Simulation summary

- SrAu3 (space group R-3m): BEEF-vdW near-Fermi-level density of states (DOS, window half-width ≈ 0.2 eV) 0.294 states/eV per atom, Fermi velocity averaged over the Fermi surface 7.860 10⁵ m/s
- Ir2CuAl (space group Fm-3m): hybrid DFT (HSE06) near-Fermi-level density of states (DOS, window half-width ≈ 0.2 eV) 0.510 states/eV per atom, Fermi velocity averaged over the Fermi surface 7.007 10⁵ m/s, Voigt–Reuss–Hill shear modulus 118.9 GPa, E_VRH 308.0 GPa, Poisson's ratio ν_H in the Hill approximation 0.295, longitudinal wave velocity of the polycrystalline aggregate 5.220 km/s
- Ru2Si (space group P-62m): PBEsol+SOC near-Fermi-level density of states (DOS, window half-width ≈ 0.2 eV) 0.779 states/eV per atom
- Sc3As2Se (space group Immm): r2SCAN+SOC near-Fermi-level density of states (DOS, window half-width ≈ 0.2 eV) 0.311 states/eV per atom
- HfNbC (space group Pmn2_1): DFT (PBEsol) near-Fermi-level density of states (DOS, window half-width ≈ 0.2 eV) 0.408 states/eV per atom, Drude plasma energy ħω_p averaged over directions 3.596 eV, orientationally averaged ρλ figure of merit 16.89 10⁻¹⁶ Ω m²
- TaWAs2 (space group Imm2): hybrid DFT (HSE06) near-Fermi-level density of states (DOS, window half-width ≈ 0.2 eV) 0.270 states/eV per atom, Fermi velocity averaged over the Fermi surface 6.349 10⁵ m/s
- BaAs3 (space group C2/m): vdW-DF3-opt2 near-Fermi-level density of states (DOS, window half-width ≈ 0.2 eV) 0.126 states/eV per atom
- TiVS4 (space group P2/m), using the HfVS4 cell parameters: r2SCAN+D3(BJ) near-Fermi-level density of states (DOS, window half-width ≈ 0.2 eV) 0.376 states/eV per atom, spin polarisation in the vicinity of the Fermi level 83.85 %, maximum local spin moment 1.218 Bohr magnetons
- Nb2Ru2CN (space group Pm), on the lattice of Mo2Ru2CN: DFT (PBEsol) near-Fermi-level density of states (DOS, window half-width ≈ 0.2 eV) 0.662 states/eV per atom, Drude plasma energy ħω_p averaged over directions 3.867 eV, orientationally averaged ρλ figure of merit 11.07 10⁻¹⁶ Ω m²
- MoTi4C5 (space group I4/m): SCAN near-Fermi-level density of states (DOS, window half-width ≈ 0.2 eV) 0.282 states/eV per atom
- ordered Sn0.5Si0.5P (space group I-42d), using the ZnSiP2 cell parameters: DFT (r2SCAN) near-Fermi-level density of states (DOS, window half-width ≈ 0.2 eV) 0.544 states/eV per atom
- cadmium diphosphide (space group P6_3/mmc): optB88-vdW near-Fermi-level density of states (DOS, window half-width ≈ 0.2 eV) 0.124 states/eV per atom
- ordered Ta0.8Nb0.2N (space group P-6m2): vdW-DF-cx near-Fermi-level density of states (DOS, window half-width ≈ 0.2 eV) 0.040 states/eV per atom
- K2HfTaO6 (space group Fm-3m): SCAN+rVV10 near-Fermi-level density of states (DOS, window half-width ≈ 0.2 eV) 0.501 states/eV per atom
- RuO2 (space group P42/mnm), +1.12% shear strain between [100] and [001]: DFT (PBEsol) near-Fermi-level density of states (DOS, window half-width ≈ 0.2 eV) 0.585 states/eV per atom, Drude plasma energy ħω_p averaged over directions 3.639 eV, orientationally averaged ρλ figure of merit 11.70 10⁻¹⁶ Ω m², E_strained − E_unstrained 0.462 meV/atom, shear stress σ_s 1.291 GPa; vs measured: unstrained RuO2 (P42/mnm): plasma energy 5.22 eV (Drude term of Drude-Lorentz fit, bulk)
- ordered Sn0.375Si0.125Ge0.5 (space group Cm), -3% strain applied along the [001] axis: r2SCAN+SOC near-Fermi-level density of states (DOS, window half-width ≈ 0.2 eV) 0.068 states/eV per atom
- V3Ru (space group Immm): hybrid DFT (HSE06) near-Fermi-level density of states (DOS, window half-width ≈ 0.2 eV) 0.467 states/eV per atom, Fermi velocity averaged over the Fermi surface 5.284 10⁵ m/s
- fcc platinum, (110) plane strained biaxially by -0.5%: WC near-Fermi-level density of states (DOS, window half-width ≈ 0.2 eV) 1.771 states/eV per atom, Fermi velocity averaged over the Fermi surface 4.355 10⁵ m/s, Drude plasma energy ħω_p averaged over directions 8.826 eV, orientationally averaged ρλ figure of merit 3.507 10⁻¹⁶ Ω m², E_strained − E_unstrained 0.665 meV/atom, half-trace of the in-plane stress tensor (compression negative) -1.658 GPa; vs measured: unstrained Pt (Fm-3m): plasma energy 5.1 eV
- Nb3Ta2Mo4 (space group P-3m1): DFT (PBEsol) (remark: doubtful) near-Fermi-level density of states (DOS, window half-width ≈ 0.2 eV) 0.655 states/eV per atom
- WRu2Pt (space group P4/mmm): DFT (r2SCAN) near-Fermi-level density of states (DOS, window half-width ≈ 0.2 eV) 0.439 states/eV per atom, Fermi velocity averaged over the Fermi surface 5.746 10⁵ m/s, Drude plasma energy ħω_p averaged over directions 5.662 eV, basal-plane Drude plasma energy ħω_p 5.832 eV, c-axis unscreened plasma energy 5.308 eV, orientationally averaged ρλ figure of merit 10.91 10⁻¹⁶ Ω m²
- TiMg (space group P4/nmm): rMS-RPBEl (remark: doubtful) near-Fermi-level density of states (DOS, window half-width ≈ 0.2 eV) 0.594 states/eV per atom, Fermi velocity averaged over the Fermi surface 2.695 10⁵ m/s
- Ti5Te (space group Cmmm), at p = 4 GPa: DFT (PBEsol) near-Fermi-level density of states (DOS, window half-width ≈ 0.2 eV) 1.292 states/eV per atom
- LaSc2NC2 (space group P-3m1): mBEEF near-Fermi-level density of states (DOS, window half-width ≈ 0.2 eV) 0.988 states/eV per atom
- VPd2Zn (space group P4/mmm), using the VPd2Au cell parameters: DFT (r2SCAN) near-Fermi-level density of states (DOS, window half-width ≈ 0.2 eV) 0.616 states/eV per atom, Fermi velocity averaged over the Fermi surface 4.243 10⁵ m/s, Drude plasma energy ħω_p averaged over directions 4.740 eV, basal-plane Drude plasma energy ħω_p 4.697 eV, c-axis unscreened plasma energy 4.824 eV, orientationally averaged ρλ figure of merit 11.07 10⁻¹⁶ Ω m²
- Zr4TiZn (space group P4/mmm): r2SCAN+SOC near-Fermi-level density of states (DOS, window half-width ≈ 0.2 eV) 1.225 states/eV per atom
- manganese aluminium boride MAB phase, ε = +2% along [100], all other strain components zero: r2SCAN+rVV10 near-Fermi-level density of states (DOS, window half-width ≈ 0.2 eV) 0.324 states/eV per atom, spin polarisation in the vicinity of the Fermi level 57.23 %, maximum local spin moment 0.539 Bohr magnetons, E_strained − E_unstrained 5.162 meV/atom, applied uniaxial stress (σ > 0 for tension) 9.242 GPa; vs measured: unstrained Mn2AlB2 (Cmmm): ordered moment 0.71 μB (for Mn, 1.6 K, neutron powder diffraction)
- PdPtAgGa (space group I4/mmm): r2SCAN+D3(BJ)+SOC near-Fermi-level density of states (DOS, window half-width ≈ 0.2 eV) 0.258 states/eV per atom
- Zr3Pt (space group Pm-3n), using the Ti3Pt cell parameters: DFT (r2SCAN) (remark: doubtful: the average over energy may be far from the value at the Fermi level itself, and can even change the other way) near-Fermi-level density of states (DOS, window half-width ≈ 0.2 eV) 0.920 states/eV per atom
- SrIn4 (space group I4/mmm): optB88-vdW near-Fermi-level density of states (DOS, window half-width ≈ 0.2 eV) 0.291 states/eV per atom
- ordered Sn0.3Si0.7 (space group Imm2): DFT (r2SCAN) near-Fermi-level density of states (DOS, window half-width ≈ 0.2 eV) 0.077 states/eV per atom
- Sr2PtAl (space group R3m), ε = +2% along [11-20], all other strain components zero: rev-vdW-DF2 near-Fermi-level density of states (DOS, window half-width ≈ 0.2 eV) 0.822 states/eV per atom, Fermi velocity averaged over the Fermi surface 4.150 10⁵ m/s
- HfTaTi2N4 (space group I4/mmm), using the HfZrTi2N4 cell parameters: DFT (r2SCAN) near-Fermi-level density of states (DOS, window half-width ≈ 0.2 eV) 0.452 states/eV per atom